We ran vdW-DF3-opt1 on coesite (silica) (+1% isotropic strain within the (010) plane) and found that its volume is 11.7 Å³/atom. Measurements on unstrained SiO2 (C2/c) find a volume of 11.38 Å³/atom (diffraction).
When V5Zn in Cmmm is calculated with DFT-PBEsol, the volume is 13.0 Å³/atom.
When Zn2Ge in Fm-3m, No. 225 is calculated with DFT (LDA), the volume is 17.0 Å³/atom.
When Sr2LaRuO6 in R-3, No. 148 is calculated with DFT (r2SCAN) (remark: not the ground state), the volume is 14.8 Å³/atom.
When Ti2ZnAl3 in P6_3/mmc, No. 194 is calculated with DFT (LDA), the volume is 14.8 Å³/atom.
When BeTe (beryllium telluride) in P4_2/mnm, No. 136 is calculated with PET-MAD-S 1.6 (machine-learned potential), the volume is 23.8 Å³/atom.
When LiBSnO4 in I-4, No. 82 is calculated with hybrid DFT (HSE06), the volume is 11.1 Å³/atom.
When KNaTa2O6 in Fm-3m, No. 225 (-3% isotropic strain within the (001) plane) is calculated with hybrid DFT (HSE06), the volume is 11.9 Å³/atom.
When Zr6Sn2O in P-3m1, No. 164 is calculated with DFT (r2SCAN), the volume is 20.0 Å³/atom.
We ran DFT (r2SCAN) on V2CO in P4/mmm, No. 123 (remark: not the ground state; doubtful) and found that its volume is 9.4 Å³/atom.
When Ti2N in P-3m1 is calculated with r²SCAN+SOC, the volume is 12.3 Å³/atom. As measured, Ti2N (I41/amd) has a volume of 12.58 Å³/atom (diffraction).
We ran DFT-PBEsol on CoRhF6 in R-3, No. 148 and found that its volume is 11.9 Å³/atom.
When Ta3Mo5 in P-4m2, No. 115 is calculated with DFT (r2SCAN), the volume is 16.4 Å³/atom.
We ran HISS on Ti3Pd5 in P4/mmm, No. 123 (-1.5% isotropic strain within the (001) plane) and found that its volume is 15.0 Å³/atom.
When KTlInTaSe4 in I222, No. 23 is calculated with hybrid DFT (HSE06), the volume is 32.2 Å³/atom.
We ran vdW-DF3-opt1 on V6RhSi in Pm-3, No. 200 and found that its volume is 12.9 Å³/atom.
We ran MACE-MPA-0 (machine-learned potential) on WRu2Cu in Cmcm, No. 63 and found that its volume is 13.8 Å³/atom.
We ran PET-OMat-S (machine-learned potential) on MgCd2Te3 in P-3m1 and found that its volume is 28.2 Å³/atom.
We ran DFT (r2SCAN) on Sr3BeN2O in P4/mmm and found that its volume is 17.2 Å³/atom.
When CrTiSi3C5 in P3m1, No. 156 (+0.5% isotropic strain within the (0001) plane) is calculated with hybrid DFT (HSE06), the volume is 11.1 Å³/atom.
When Cu2AlBSe4 in I-4, No. 82 (uniaxial strain ε = +1.5% along [001]) is calculated with HSEsol, the volume is 18.9 Å³/atom.
We ran MACE-MPA-0 (machine-learned potential) on Sn2SeS3 in R-3m, No. 166 and found that its volume is 24.8 Å³/atom.
We ran r²SCAN+rVV10 on 1T-tin diselenide in P-3m1, No. 164 and found that its volume is 26.3 Å³/atom. In experiments on it, the volume is 25.64 Å³/atom (diffraction).
When TaRu2 in Cmmm is calculated with DFT (r2SCAN), the volume is 14.9 Å³/atom.